DFT results

Al4Ni (space group R-3m) by r2SCAN => cell parameter a 2.789 Å, c-axis length 32.22 Å, mass per unit volume 3.824 g/cm3, ⟨dNN⟩ 2.591 Å
Mo2TiSi3 (space group Amm2), +1.5% uniaxial strain along [010] by r2SCAN => cell parameter a 4.544 Å, b-axis lattice constant 4.639 Å, c-axis length 8.149 Å, mass per unit volume 6.265 g/cm3, ⟨dNN⟩ 2.620 Å, shortest Mo–X distance (X in the first shell) 2.601 Å
Zr2HfN (space group C2) by r2SCAN => cell parameter a 5.609 Å, b-axis lattice constant 9.789 Å, c-axis length 5.245 Å, mass per unit volume 8.649 g/cm3, ⟨dNN⟩ 2.250 Å, conventional unit cell angle β 90.79 deg
GaYH6 (space group R-3m) by r2SCAN => cell parameter a 4.290 Å, c-axis length 12.87 Å, mass per unit volume 4.001 g/cm3, ⟨dNN⟩ 1.797 Å, shortest Ga–X distance (X in the first shell) 1.712 Å, first-shell Ga bond distance (max.) 1.712 Å
LaFAt2 (space group R3m) by r2SCAN+D3(BJ) => cell parameter a 4.318 Å, c-axis length 24.54 Å, mass per unit volume 7.265 g/cm3, ⟨dNN⟩ 2.954 Å, mean interatomic distance between lanthanum and its 3 nearest neighbouring atoms 2.493 Å
LaZn2HgSi (space group I4mm) by r2SCAN => cell parameter a 4.278 Å, c-axis length 11.10 Å, mass per unit volume 8.147 g/cm3, ⟨dNN⟩ 2.698 Å
KSbF6 (space group R-3) by r2SCAN (remark: doubtful: two programs disagree under PBEsol) => cell parameter a 7.445 Å, c-axis length 7.445 Å
SnScTe (space group P4/nmm), -0.5% equibiaxial strain in (001) by PBEsol => cell parameter a 4.032 Å, c-axis length 8.870 Å, mass per unit volume 6.710 g/cm3, ⟨dNN⟩ 2.940 Å, shortest Te–X distance (X in the first shell) 2.985 Å, first-shell Te bond distance (max.) 3.078 Å
Ge3Si2C (space group P3m1) by r2SCAN => cell parameter a 3.718 Å, c-axis length 9.112 Å, mass per unit volume 4.355 g/cm3, ⟨dNN⟩ 2.163 Å, shortest Si–X distance (X in the first shell) 1.889 Å, first-shell Si bond distance (max.) 2.401 Å
Zn2MgS2Te (space group Imm2) by r2SCAN => cell parameter a 4.033 Å, b-axis lattice constant 4.084 Å, c-axis length 17.15 Å, mass per unit volume 4.076 g/cm3, ⟨dNN⟩ 2.430 Å
ScAuAg (space group I4mm) by r2SCAN => cell parameter a 3.540 Å, c-axis length 8.809 Å, mass per unit volume 10.53 g/cm3, ⟨dNN⟩ 2.871 Å, mean interatomic distance between gold and its 10 nearest neighbouring atoms 2.904 Å
RhNaS2 (space group P-3m1) by r2SCAN => cell parameter a 3.600 Å, c-axis length 6.336 Å, mass per unit volume 4.436 g/cm3, ⟨dNN⟩ 2.516 Å, shortest S–X distance (X in the first shell) 2.401 Å, first-shell S bond distance (max.) 2.401 Å
TiRuCoGa (space group F-43m), at 8 GPa by r2SCAN => cell parameter a 5.855 Å, mass per unit volume 9.187 g/cm3, ⟨dNN⟩ 2.535 Å, shortest Ga–X distance (X in the first shell) 2.535 Å, first-shell Ga bond distance (max.) 2.535 Å, volume strain εV -3.313 %
HfCaNa2Te4 (space group P2/m), -2.4% equibiaxial strain in (001) by HSE06 => cell parameter a 7.431 Å, b-axis lattice constant 4.199 Å, c-axis length 7.962 Å, mass per unit volume 5.412 g/cm3, ⟨dNN⟩ 3.002 Å, shortest Te–X distance (X in the first shell) 2.885 Å
HgN2 (space group C2/m) by PBEsol => cell parameter a 3.387 Å, b-axis lattice constant 5.699 Å, mass per unit volume 5.260 g/cm3, ⟨dNN⟩ 1.847 Å, conventional unit cell angle β 93.46 deg
AcLiSbH (space group P3m1) by PBEsol => cell parameter a 4.556 Å, c-axis length 4.506 Å, mass per unit volume 7.311 g/cm3, ⟨dNN⟩ 2.375 Å, ⟨dNN⟩ for Li 2.119 Å
SnPbSr2O6 (space group P21/c) by HSE06 => cell parameter a 5.779 Å, b-axis lattice constant 5.851 Å, c-axis length 10.03 Å, mass per unit volume 7.152 g/cm3, ⟨dNN⟩ 2.161 Å, conventional unit cell angle β 125.1 deg
AuAg2 (space group C2/m) by r2SCAN => cell parameter a 10.84 Å, b-axis lattice constant 2.876 Å, c-axis length 6.949 Å, mass per unit volume 13.15 g/cm3, ⟨dNN⟩ 2.876 Å, conventional unit cell angle β 105.9 deg
Sn2Cd2AsSb3 (space group C2) by r2SCAN => cell parameter a 14.21 Å, b-axis lattice constant 6.480 Å, c-axis length 6.448 Å, mass per unit volume 5.637 g/cm3, ⟨dNN⟩ 2.721 Å, conventional unit cell angle β 116.4 deg
PtHfSr2O6 (space group C2/m) by r2SCAN => cell parameter a 9.822 Å, b-axis lattice constant 5.659 Å, c-axis length 5.723 Å, mass per unit volume 8.266 g/cm3, ⟨dNN⟩ 2.117 Å, conventional unit cell angle β 125.5 deg
CsNaZnO2 (space group C2/c) by r2SCAN => cell parameter a 6.508 Å, b-axis lattice constant 10.36 Å, c-axis length 5.612 Å, mass per unit volume 5.088 g/cm3, ⟨dNN⟩ 2.265 Å, conventional unit cell angle β 119.1 deg
MgRh5 (space group R32), at 3 GPa by r2SCAN => cell parameter a 4.705 Å, c-axis length 12.99 Å, mass per unit volume 10.77 g/cm3, ⟨dNN⟩ 2.642 Å, shortest Mg–X distance (X in the first shell) 2.676 Å, first-shell Mg bond distance (max.) 2.717 Å
LaBrI2 (space group Cmcm), -1.5% equibiaxial strain in (010) by HSE06+D3 => cell parameter a 4.279 Å, b-axis lattice constant 14.28 Å, c-axis length 9.791 Å, mass per unit volume 5.247 g/cm3, ⟨dNN⟩ 3.114 Å, shortest I–X distance (X in the first shell) 3.284 Å
delafossite ScCuO2 (space group R-3m) by r2SCAN => cell parameter a 3.224 Å, c-axis length 17.10 Å, mass per unit volume 4.548 g/cm3, ⟨dNN⟩ 1.902 Å, shortest Sc–X distance (X in the first shell) 2.123 Å, first-shell Sc bond distance (max.) 2.123 Å [measured: a = 3.22, c = 17.1 Å (3-layer polytype, powder)]